First-principles data

1. Co-Pt-Cu compound CoPt2Cu3 [Pmmm]: SevenNet-l3i5 (machine-learned potential) Hill shear modulus 66.73 GPa, E_Hill 179.2 GPa, Voigt-Reuss-Hill Poisson ratio ν_VRH 0.343, polycrystalline longitudinal elastic wave velocity vl 4.530 km s⁻¹, vt (polycrystal) 2.215 km s⁻¹, Debye temperature ΘD from the average sound velocity 314.9 K
2. C18H12F4 [P-1]: DFT-LDA calculated energy gap 1.54 eV
3. Cd4SnSTe2Se2 [C2/m]: r²SCAN enthalpy of formation -0.50 eV atom⁻¹
4. W3MoSi2 [Fmm2]: GGA-PBEsol cell volume per atom 14.3 A^3/atom
5. barium cadmium phosphide (BaCd2P2) [P-3m1], (11-20) plane strained biaxially by +3%, remaining dimensions unchanged: r²SCAN (remark: without LO-TO splitting) top zone-centre optical mode 240 1/cm [experimental value: unstrained BaCd2P2 (P-3m1): highest zone-centre phonon 262 cm⁻¹ (powder, Raman)]
6. BaCdH4F8 [F222]: SevenNet-0+D3(BJ) (machine-learned potential) lowest optical phonon frequency at Γ (imaginary shown as negative) 24.45 1/cm
7. TiGeO4 [Cmmm]: rigid-ion Morse (force field) cell volume per atom 9.9 A^3/atom
8. C5H4F2OS2 [C2/c], +0.5% isotropic strain within the (100) plane: rVV10 cell volume per atom 12.7 A^3/atom
9. Ti-Co-Al compound Ti4CoAl3 [Cm], -0.5% isotropic strain within the (001) plane: PET-OMat-S (machine-learned potential) cell volume per atom 15.5 A^3/atom
10. Cs-Sr-Bi compound CsSrBi [P4/nmm], at 3 GPa: SevenNet-l3i5 (machine-learned potential) Hill shear modulus 4.18 GPa, E_Hill 11.75 GPa, stiffness matrix element C11 24.26 GPa, stiffness matrix element C12 15.91 GPa, stiffness matrix element C13 18.12 GPa, stiffness matrix element C33 39.63 GPa
11. manganese ruthenium rhodium germanide (MnRuRhGe) [F-43m], -2% isotropic strain within the (001) plane: r²SCAN cell volume per atom 13.4 A^3/atom
12. Nb-Rh compound NbRh2 [P6_3/mmc], at the lattice parameters of NbCo2: r²SCAN mean nearest-neighbour (NN) spacing 2.507 Å, average Rh-site bond length (6 nearest neighbors) 2.409 Å